Relaxed structures from a DFT study of Ca on Zr's site in Pb2ZrTiO6 (R3m)

They can include metastable forms and reference structures, such as a clean host or a free molecule. Learned potentials proposed many of the starting structures, and made any amorphous part.

A periodic cell (1 Ca, 36 O, 12 Pb, 6 Ti and 5 Zr atoms), relaxed in HSE06:
60
Lattice="5.7339 -6.621 -4.7477 -2.867 8.2762 -4.7477 5.7339 6.621 4.7477" pbc="T T T"
O 3.042 -0.009 -7.524
O 4.009 2.512 -7.488
Ti 2.936 1.663 -6.207
O 5.451 -1.687 -5.34
O 2.61 3.268 -5.264
O 4.408 5.584 -5.32
O 1.498 5.876 -5.315
O 7.245 6.03 -5.287
O 4.344 1.009 -5.157
Pb 5.771 3.262 -4.791
Pb -2.792 8.303 -4.705
Zr 5.759 -0.102 -3.916
Zr 8.513 4.978 -3.881
Zr 2.849 4.898 -3.849
O 6.475 1.651 -2.955
O 3.024 -3.215 -2.885
O 7.062 -1.197 -2.886
O 0.279 1.804 -2.909
O 4.279 3.777 -2.896
O 1.109 4.324 -2.9
O 6.866 4.33 -2.929
O 3.084 6.588 -2.864
O 7.086 8.877 -2.85
O 4.137 9.175 -2.905
O 4.133 -0.693 -2.847
O 1.519 8.723 -2.845
Pb 0.097 6.728 -2.533
Pb 5.719 6.768 -2.489
Pb 5.665 -3.356 -2.433
Pb 2.896 1.537 -2.398
Pb 8.586 1.673 -2.258
Ti 2.844 -1.692 -1.456
Ti 8.539 -1.702 -1.5
Ti 0.043 3.286 -1.515
Ti 5.73 3.404 -1.5
Ti 2.819 8.287 -1.533
O 4.57 2.242 -0.715
O 7.372 2.714 -0.659
O 2.691 -0.112 -0.58
O 8.311 0.067 -0.637
O 10.116 2.21 -0.622
O 1.424 2.703 -0.589
O 1.533 7.203 -0.613
O 4.414 7.598 -0.64
O 2.621 9.91 -0.612
O 5.513 4.9 -0.466
O 7.205 7.281 -0.539
O 4.4 12.216 -0.482
Pb 8.585 5.02 -0.05
Pb 2.878 5.051 -0.064
Pb 5.721 9.905 -0.109
Pb 5.648 -0.007 -0.049
Zr 5.751 6.718 0.849
Ca 2.9 1.745 0.9
Zr 8.586 1.651 0.889
O 3.864 6.481 1.82
O 3.338 3.748 1.88
O 7.037 5.582 1.934
O 3.906 10.129 1.852
Pb 5.743 3.337 2.289

A periodic cell (1 Ca, 36 O, 12 Pb, 6 Ti and 5 Zr atoms, charge +2), relaxed in DD-RSH-CAM with forces of up to 0.15 eV/Å left:
60
Lattice="5.7339 -6.621 -4.7477 -2.867 8.2762 -4.7477 5.7339 6.621 4.7477" pbc="T T T"
Pb 2.885 1.674 -9.435
O 3.936 2.496 -7.471
Pb 2.825 4.799 -7.187
Ti 2.908 1.648 -6.19
O 1.626 6.155 -5.374
O 5.631 -1.61 -5.288
O 7.188 5.911 -5.25
O 4.219 0.918 -5.212
O 2.649 3.352 -5.203
O 4.324 5.758 -5.178
Pb 3.218 7.682 -5.15
Pb 2.905 -1.66 -4.77
Pb 5.959 3.162 -4.83
Pb 0.117 3.217 -4.744
Zr 5.681 0.03 -3.882
Zr 8.664 4.955 -3.878
Zr 2.963 4.867 -3.784
O 5.894 1.836 -2.971
O 2.858 6.949 -3.023
O 2.996 -3.187 -2.853
O 4.068 -0.659 -2.88
O 1.236 4.364 -2.874
O 6.969 4.256 -2.849
O 8.514 6.679 -2.799
O 7.057 8.952 -2.819
O 4.144 9.276 -2.595
O 6.872 -0.844 -2.483
O 4.159 3.98 -2.545
Pb 0.121 6.406 -2.45
Pb 6.048 6.703 -2.523
Pb 2.809 1.518 -2.443
Pb 8.679 1.6 -2.383
Ti 8.734 -1.755 -1.567
Ti 5.891 3.396 -1.557
Ti 2.835 -1.602 -1.518
Ti -0.033 3.266 -1.458
Ti 3.035 8.204 -1.435
O 2.535 -0.063 -0.665
O 4.521 2.125 -0.657
O 1.373 7.482 -0.711
O 1.487 2.725 -0.626
O 7.245 2.681 -0.556
O 4.363 12.267 -0.553
O 10.113 2.364 -0.511
O 7.088 7.374 -0.507
O 2.592 9.893 -0.54
O 8.176 0.007 -0.387
O 5.527 4.858 -0.414
O 4.232 7.474 -0.415
Pb 2.923 4.735 -0.162
O 5.013 1.168 0.24
Ca 2.816 1.566 0.89
Zr 8.494 1.657 0.948
Zr 5.711 6.56 0.901
O 2.932 3.585 1.913
O 7.134 5.576 1.885
O 5.833 8.39 1.908
O 4.288 10.632 1.939
O 4.07 5.991 2.068
Pb 5.922 3.279 2.317

A periodic cell (1 Ca, 36 O, 12 Pb, 6 Ti and 5 Zr atoms, charge +1, net moment 1 μB), relaxed in DD-RSH-CAM with forces of up to 0.14 eV/Å left:
60
Lattice="5.7339 -6.621 -4.7477 -2.867 8.2762 -4.7477 5.7339 6.621 4.7477" pbc="T T T"
O 3.901 2.439 -7.455
Pb 2.892 4.801 -7.1
Ti 2.914 1.604 -6.149
O 5.825 -1.624 -5.31
O 1.426 5.781 -5.287
O 4.19 0.823 -5.174
O 2.726 3.307 -5.194
O 7.139 5.848 -5.23
O 4.223 5.864 -5.249
Pb 3.056 7.89 -5.005
Pb 5.997 3.13 -4.869
Pb 0.227 3.256 -4.766
Pb 8.45 8.308 -4.638
Zr 5.649 -0.014 -3.879
Zr 8.718 4.958 -3.867
Zr 2.996 4.886 -3.776
O 7.26 -0.743 -2.9
O 5.871 1.776 -2.926
O 7.074 4.144 -2.942
O 1.317 4.236 -2.879
O 2.697 6.791 -2.879
O 7.019 8.975 -2.868
O 4.255 -0.948 -2.828
O 8.437 6.659 -2.783
O 4.065 9.053 -2.822
O 4.362 4.05 -2.677
Pb 8.456 1.418 -2.451
Pb 0.225 6.342 -2.491
Pb 6.022 6.719 -2.483
Pb 2.593 1.465 -2.399
Ti 5.932 3.47 -1.662
Ti 2.941 -1.669 -1.461
Ti 8.677 -1.748 -1.514
Ti -0.104 3.238 -1.457
Ti 3.029 8.189 -1.441
O 7.243 2.561 -0.664
O 1.34 7.608 -0.712
O 2.869 -0.082 -0.623
O 8.457 0.012 -0.552
O 1.41 2.582 -0.624
O 2.7 9.927 -0.624
O 4.419 2.529 -0.488
O 5.888 4.954 -0.537
O 7.06 7.505 -0.529
O 4.293 12.403 -0.523
O 10.092 2.455 -0.446
O 4.235 7.427 -0.442
Pb 2.625 4.769 0.034
Pb 8.549 4.908 0.015
O 4.905 1.885 0.53
Ca 2.687 1.558 0.907
Zr 8.44 1.646 0.872
Zr 5.687 6.568 0.887
O 8.452 3.398 1.882
O 7.268 5.793 1.872
O 5.848 8.377 1.902
O 2.728 3.514 1.999
O 4.248 5.748 2.002
O 4.382 10.719 1.959
Pb 5.894 3.448 2.408

A periodic cell (1 Ca, 36 O, 12 Pb, 6 Ti and 5 Zr atoms), relaxed in DD-RSH-CAM with forces of up to 0.13 eV/Å left:
60
Lattice="5.7339 -6.621 -4.7477 -2.867 8.2762 -4.7477 5.7339 6.621 4.7477" pbc="T T T"
O 3.988 2.34 -7.399
Pb 2.564 4.791 -7.181
Ti 2.931 1.605 -6.157
O 5.724 -1.612 -5.35
O 1.464 5.777 -5.343
O 2.688 3.296 -5.178
O 4.321 5.818 -5.207
O 7.175 5.939 -5.214
O 4.147 0.785 -5.115
Pb 3.024 -1.694 -4.75
Pb 5.898 3.123 -4.823
Pb 0.2 3.239 -4.78
Pb 8.331 8.234 -4.679
Zr 5.792 -0.029 -3.892
Zr 8.657 4.936 -3.907
Zr 2.96 4.94 -3.825
O 4.34 -0.965 -2.882
O 5.742 1.751 -2.879
O 6.992 4.127 -2.93
O 1.255 4.279 -2.916
O 2.621 6.841 -2.893
O 7.075 9.039 -2.875
O 7.312 -0.824 -2.843
O 8.391 6.627 -2.771
O 4.244 4.024 -2.653
O 4.106 9.056 -2.74
Pb 0.152 6.363 -2.499
Pb 8.731 1.456 -2.411
Pb 2.928 1.592 -2.378
Pb 5.997 6.629 -2.448
Ti 5.902 3.402 -1.575
Ti 2.816 -1.694 -1.484
Ti 8.563 -1.727 -1.467
Ti -0.021 3.258 -1.51
Ti 2.998 8.183 -1.441
O 1.476 2.664 -0.674
O 1.298 7.597 -0.666
O 2.597 9.951 -0.669
O 3.063 -0.088 -0.646
O 7.213 2.554 -0.607
O 7.017 7.503 -0.558
O 8.621 0.052 -0.535
O 4.394 2.521 -0.467
O 10.103 2.461 -0.533
O 5.799 4.968 -0.543
O 4.342 12.431 -0.468
O 4.188 7.434 -0.424
Pb 5.581 -0.269 -0.35
Pb 2.889 4.76 0.041
O 4.844 1.746 0.648
Ca 2.639 1.585 0.887
Zr 8.386 1.612 0.899
Zr 5.808 6.585 0.908
O 8.686 3.371 1.888
O 7.344 5.757 1.899
O 5.813 8.407 1.873
O 4.312 10.698 1.916
O 3.042 3.528 2.008
O 4.291 5.864 1.981
Pb 5.547 3.387 2.286

A periodic cell (1 Ca, 36 O, 12 Pb, 6 Ti and 5 Zr atoms, charge -2), relaxed in DD-RSH-CAM with forces of up to 0.13 eV/Å left:
60
Lattice="5.7339 -6.621 -4.7477 -2.867 8.2762 -4.7477 5.7339 6.621 4.7477" pbc="T T T"
O 4.028 2.501 -7.551
Pb 3.179 4.824 -7.212
Ti 2.881 1.655 -6.244
O 5.742 -1.639 -5.32
O 4.317 0.847 -5.336
O 2.832 3.291 -5.307
O 1.381 5.815 -5.262
O 4.289 5.806 -5.304
O 7.154 5.83 -5.301
Pb 0.037 3.33 -4.716
Pb 5.791 3.314 -4.709
Pb 2.927 8.243 -4.662
Pb -2.701 8.307 -4.707
Zr 5.654 -0.026 -3.871
Zr 2.889 4.949 -3.887
Zr 8.631 4.978 -3.871
O 4.136 -0.89 -2.882
O 7.209 -0.758 -2.874
O 5.822 1.757 -2.943
O 1.354 4.111 -2.892
O 4.415 4.051 -2.934
O 7.101 4.101 -2.927
O 2.99 6.648 -2.864
O 8.659 6.717 -2.89
O 4.238 9.048 -2.889
O 1.618 8.822 -2.777
O 7.165 8.981 -2.834
Pb 8.406 1.548 -2.423
Pb 0.115 6.678 -2.379
Pb 5.707 6.706 -2.383
Pb 2.785 1.703 -2.295
Ti 2.946 -1.681 -1.508
Ti 8.652 -1.688 -1.48
Ti -0.059 3.325 -1.492
Ti 5.722 3.337 -1.522
Ti 2.842 8.312 -1.479
O 2.717 -0.083 -0.661
O 4.359 2.5 -0.7
O 8.515 0.041 -0.586
O 1.357 2.526 -0.642
O 7.169 2.511 -0.606
O 5.75 4.957 -0.598
O 4.352 7.431 -0.596
O 7.188 7.392 -0.561
O 4.273 12.369 -0.614
O 10.043 2.505 -0.542
O 1.478 7.381 -0.545
O 2.881 9.9 -0.544
Pb 8.461 4.96 -0.011
Pb 2.776 4.986 0.062
Zr 8.655 1.633 0.855
Ca 2.957 1.657 0.892
Zr 5.678 6.655 0.862
O 7.135 5.64 1.809
O 8.469 3.389 1.853
O 4.173 5.772 1.88
O 5.751 8.39 1.852
O 4.411 10.731 1.854
O 2.683 3.578 1.955
Pb 5.968 3.397 2.302

A periodic cell (1 Ca, 36 O, 12 Pb, 6 Ti and 5 Zr atoms, charge -1, net moment 1 μB), relaxed in DD-RSH-CAM with forces of up to 0.12 eV/Å left:
60
Lattice="5.7339 -6.621 -4.7477 -2.867 8.2762 -4.7477 5.7339 6.621 4.7477" pbc="T T T"
O 3.934 2.568 -7.562
Ti 2.901 1.656 -6.254
O 5.662 -1.649 -5.306
O 4.302 0.881 -5.319
O 2.737 3.27 -5.288
O 4.319 5.727 -5.336
O 7.168 5.883 -5.289
O 1.423 5.902 -5.205
Pb 5.8 3.332 -4.726
Pb 0.016 3.356 -4.729
Pb 2.948 8.242 -4.715
Pb -2.753 8.293 -4.727
Zr 5.685 -0.009 -3.867
Zr 2.912 4.885 -3.923
Zr 8.613 4.992 -3.87
O 4.141 -0.853 -2.872
O 7.171 -0.828 -2.861
O 5.883 1.762 -2.92
O 4.37 3.948 -2.95
O 1.343 4.234 -2.861
O 7.047 4.187 -2.923
O 3.344 6.645 -2.868
O 8.75 6.719 -2.893
O 4.175 9.187 -2.879
O 1.606 8.641 -2.822
O 7.028 8.795 -2.846
Pb 6.074 -3.372 -2.517
Pb 8.441 1.555 -2.42
Pb 0.022 6.543 -2.405
Pb 2.822 1.695 -2.292
Pb 5.636 6.77 -2.27
Ti 2.963 -1.666 -1.488
Ti 8.653 -1.689 -1.492
Ti -0.052 3.305 -1.478
Ti 5.713 3.327 -1.529
Ti 2.814 8.329 -1.468
O 2.685 -0.077 -0.663
O 4.387 2.465 -0.666
O 5.619 5.018 -0.661
O 8.45 0.036 -0.595
O 1.388 2.585 -0.632
O 7.176 2.581 -0.594
O 7.171 7.321 -0.607
O 4.396 7.569 -0.573
O 4.307 12.324 -0.622
O 10.069 2.447 -0.533
O 1.522 7.318 -0.54
O 2.769 9.911 -0.547
Pb 2.811 4.937 0.03
Pb 8.532 4.972 -0.01
Ca 2.962 1.607 0.923
Zr 8.623 1.645 0.855
Zr 5.69 6.664 0.9
O 7.126 5.614 1.802
O 8.548 3.389 1.871
O 2.736 3.562 1.934
O 4.153 5.833 1.881
O 5.809 8.409 1.863
O 4.38 10.712 1.86
Pb 5.999 3.387 2.283

A periodic cell (1 Ca, 36 O, 12 Pb, 6 Ti and 5 Zr atoms, charge +2), relaxed in DD-RSH-CAM with forces of up to 0.13 eV/Å left:
60
Lattice="5.7339 -6.621 -4.7477 -2.867 8.2762 -4.7477 5.7339 6.621 4.7477" pbc="T T T"
O 3.163 0.021 -7.527
O 3.812 2.578 -7.515
Ti 2.969 1.595 -6.211
O 4.429 5.546 -5.41
O 5.515 -1.68 -5.323
O 2.571 3.222 -5.254
O 1.52 5.889 -5.252
O 7.255 6.096 -5.331
O 4.381 1.048 -5.19
Pb 0.051 3.324 -4.862
Pb 2.899 -1.671 -4.771
Pb 5.739 3.273 -4.833
Zr 5.809 -0.058 -3.922
Zr 2.922 4.822 -3.897
Zr 8.519 5.073 -3.906
O 6.487 1.82 -2.979
O 3.051 -3.283 -2.858
O 7.098 -1.118 -2.894
O 0.269 1.864 -2.924
O 4.322 3.667 -2.95
O 1.226 4.355 -2.854
O 6.693 4.839 -2.907
O 3.678 6.507 -2.947
O 6.765 8.439 -2.944
O 1.572 8.527 -2.863
O 4.029 9.302 -2.917
O 4.195 -0.712 -2.848
Pb 5.712 -3.271 -2.473
Pb 0.106 6.598 -2.511
Pb 2.9 1.504 -2.36
Pb 8.591 1.69 -2.251
Pb 5.715 6.659 -2.251
Ti 8.545 -1.697 -1.534
Ti 0.074 3.266 -1.47
Ti 5.694 3.37 -1.507
Ti 2.835 8.374 -1.514
Ti 2.884 -1.697 -1.446
O 8.271 0.137 -0.725
O 4.572 2.3 -0.666
O 7.347 2.757 -0.673
O 4.531 7.671 -0.713
O 2.732 -0.131 -0.583
O 10.123 2.234 -0.601
O 1.424 2.658 -0.565
O 1.619 7.219 -0.602
O 7.19 7.188 -0.624
O 2.579 9.934 -0.62
O 5.45 4.981 -0.549
O 4.388 12.247 -0.491
Pb 5.669 -0.042 -0.083
Pb 2.874 5.006 -0.071
Pb 0.048 0.039 -0.006
Zr 8.495 1.612 0.874
Zr 5.76 6.74 0.907
Ca 2.899 1.671 0.966
O 3.898 6.535 1.781
O 3.295 3.75 1.876
O 7.089 5.622 1.915
O 3.75 10.161 1.864
Pb 5.76 3.404 2.289

A periodic cell (1 Ca, 36 O, 12 Pb, 6 Ti and 5 Zr atoms), relaxed in DD-RSH-CAM with forces of up to 0.14 eV/Å left:
60
Lattice="5.7339 -6.621 -4.7477 -2.867 8.2762 -4.7477 5.7339 6.621 4.7477" pbc="T T T"
Pb 2.943 1.683 -9.412
O 4.014 2.461 -7.483
Pb 2.788 4.925 -7.142
Ti 2.939 1.653 -6.2
O 5.496 -1.701 -5.343
O 2.645 3.265 -5.273
O 4.39 5.609 -5.328
O 1.473 5.832 -5.336
O 7.223 6.001 -5.293
O 4.333 0.967 -5.173
Pb 2.854 -1.604 -4.766
Pb 5.779 3.257 -4.754
Zr 5.768 -0.114 -3.918
Zr 8.506 4.975 -3.875
Zr 2.852 4.891 -3.838
O 6.492 1.639 -2.979
O 7.085 -1.173 -2.884
O 4.149 -0.738 -2.868
O 0.25 1.816 -2.919
O 4.302 3.809 -2.894
O 1.122 4.291 -2.904
O 6.879 4.298 -2.931
O 3.044 6.597 -2.887
O 7.093 8.904 -2.865
O 4.146 9.142 -2.919
O 8.721 6.62 -2.792
O 1.539 8.736 -2.84
Pb 0.131 6.738 -2.496
Pb 5.721 6.797 -2.462
Pb 2.902 1.529 -2.343
Pb 8.583 1.679 -2.255
Ti 2.835 -1.708 -1.469
Ti 8.523 -1.697 -1.49
Ti 0.044 3.273 -1.514
Ti 5.736 3.421 -1.498
Ti 2.83 8.291 -1.541
O 8.34 0.077 -0.657
O 4.564 2.274 -0.72
O 7.363 2.691 -0.682
O 4.407 7.588 -0.657
O 2.736 -0.123 -0.6
O 10.091 2.232 -0.641
O 1.413 2.656 -0.608
O 1.533 7.221 -0.626
O 7.182 7.314 -0.553
O 2.638 9.904 -0.627
O 5.542 4.909 -0.473
O 4.372 12.244 -0.501
Pb 5.733 9.911 -0.081
Pb 5.641 0.001 -0.029
Pb 2.88 5.065 -0.023
Zr 5.755 6.733 0.846
Ca 2.892 1.746 0.92
Zr 8.577 1.654 0.881
O 8.72 3.407 1.845
O 3.866 6.514 1.799
O 3.895 10.124 1.839
O 3.31 3.763 1.895
O 7.068 5.617 1.909
Pb 5.713 3.342 2.336

A periodic cell (36 O, 12 Pb, 6 Ti and 6 Zr atoms), relaxed in HSE06 with forces of up to 0.15 eV/Å left:
60
Lattice="5.7339 -6.621 -4.7477 -2.867 8.2762 -4.7477 5.7339 6.621 4.7477" pbc="T T T"
O 4.176 2.473 -7.625
Ti 2.911 1.646 -6.238
O 5.78 -1.65 -5.333
O 4.266 0.844 -5.297
O 2.817 3.312 -5.335
O 1.395 5.799 -5.307
O 4.294 5.792 -5.337
O 7.141 5.821 -5.306
Pb 0.114 3.322 -4.763
Pb 5.846 3.272 -4.755
Pb -2.849 8.253 -4.754
Zr 5.698 -0.02 -3.889
Zr 8.665 4.943 -3.863
Zr 2.942 4.958 -3.873
O 4.21 -0.898 -2.868
O 7.255 -0.828 -2.898
O 5.812 1.745 -2.892
O 4.387 4.045 -2.863
O 1.367 4.131 -2.904
O 7.085 4.13 -2.893
O 2.815 6.712 -2.876
O 8.551 6.714 -2.88
O 1.49 9.04 -2.892
O 7.205 9.024 -2.878
O 4.185 9.069 -2.887
Pb 0.199 6.548 -2.456
Pb 5.912 6.617 -2.451
Pb 5.808 -3.344 -2.432
Pb 8.452 1.553 -2.448
Pb 2.801 1.682 -2.412
Ti 2.9 -1.653 -1.488
Ti 8.639 -1.673 -1.493
Ti -0.039 3.279 -1.482
Ti 5.719 3.315 -1.484
Ti 2.911 8.273 -1.484
O 2.83 -0.003 -0.58
O 8.573 -0.001 -0.59
O 1.442 2.497 -0.59
O 4.32 2.469 -0.572
O 7.158 2.481 -0.59
O 5.76 4.954 -0.574
O 7.172 7.441 -0.582
O 1.437 7.468 -0.582
O 4.274 7.465 -0.56
O 2.829 9.94 -0.579
O 4.288 12.42 -0.581
O 10.066 2.496 -0.532
Pb 5.73 0.018 0
Pb 2.823 4.963 -0.011
Pb 8.551 4.955 -0.001
Zr 2.875 1.647 0.879
Zr 8.608 1.641 0.873
Zr 5.717 6.63 0.877
O 2.809 3.414 1.864
O 8.531 3.396 1.872
O 4.21 5.742 1.874
O 7.231 5.743 1.851
O 5.797 8.382 1.873
O 4.413 10.709 1.888
Pb 5.839 3.314 2.317

A periodic cell (36 O, 12 Pb, 6 Ti and 6 Zr atoms), relaxed in DD-RSH-CAM with forces of up to 0.16 eV/Å left:
60
Lattice="5.7339 -6.621 -4.7477 -2.867 8.2762 -4.7477 5.7339 6.621 4.7477" pbc="T T T"
O 4.182 2.466 -7.629
Ti 2.932 1.647 -6.241
O 5.8 -1.657 -5.343
O 4.275 0.842 -5.304
O 2.837 3.307 -5.344
O 1.401 5.795 -5.319
O 4.304 5.788 -5.347
O 7.147 5.817 -5.317
Pb 0.141 3.33 -4.746
Pb 5.879 3.264 -4.741
Pb -2.839 8.249 -4.736
Zr 5.692 -0.029 -3.894
Zr 8.684 4.941 -3.857
Zr 2.973 4.956 -3.871
O 4.208 -0.903 -2.874
O 7.256 -0.831 -2.909
O 5.833 1.734 -2.902
O 4.414 4.042 -2.864
O 1.394 4.13 -2.916
O 7.115 4.106 -2.901
O 2.824 6.71 -2.881
O 8.558 6.713 -2.886
O 1.502 9.042 -2.898
O 7.206 9.013 -2.887
O 4.196 9.062 -2.892
Pb 5.832 -3.34 -2.407
Pb 8.407 1.55 -2.439
Pb 2.791 1.681 -2.391
Pb 0.238 6.536 -2.444
Pb 5.936 6.657 -2.432
Ti 2.915 -1.655 -1.49
Ti 8.653 -1.672 -1.495
Ti -0.042 3.273 -1.484
Ti 5.715 3.324 -1.485
Ti 2.928 8.274 -1.488
O 2.838 -0.009 -0.588
O 8.577 -0.011 -0.599
O 1.448 2.493 -0.6
O 4.326 2.47 -0.582
O 7.158 2.468 -0.599
O 5.783 4.943 -0.58
O 7.187 7.439 -0.59
O 1.456 7.466 -0.594
O 4.293 7.465 -0.57
O 2.843 9.933 -0.584
O 4.296 12.42 -0.591
O 10.078 2.496 -0.533
Pb 5.747 0.027 0.016
Pb 2.815 4.954 0.009
Pb 8.526 4.962 0.015
Zr 2.884 1.645 0.882
Zr 8.62 1.646 0.869
Zr 5.711 6.636 0.882
O 7.23 5.741 1.839
O 2.805 3.411 1.858
O 8.527 3.395 1.865
O 4.214 5.731 1.869
O 5.813 8.383 1.871
O 4.439 10.71 1.883
Pb 5.854 3.321 2.34
